Computed values

CsTaI$_{3}$ [P6$_{3}$/mmc] by DFT (PBEsol) -> formation enthalpy -0.8 eV atom⁻¹
TlSbF$_{4}$ [C2] by DFT (PBEsol) (remark: without LO-TO splitting) -> highest Γ-point phonon frequency 475 cm-1
GaY$_{2}$N$_{3}$ [Amm2] by PET-MAD-S 1.6 (machine-learned potential) -> formation enthalpy -1.2 eV atom⁻¹
Y$_{4}$AlSiNO$_{8}$ [P2$_{1}$/c] by MACE-MPA-0 (machine-learned potential) -> atomic volume 14 Å³ per atom [experimental value: volume 13.43 Å³/atom (300 K, diffraction)]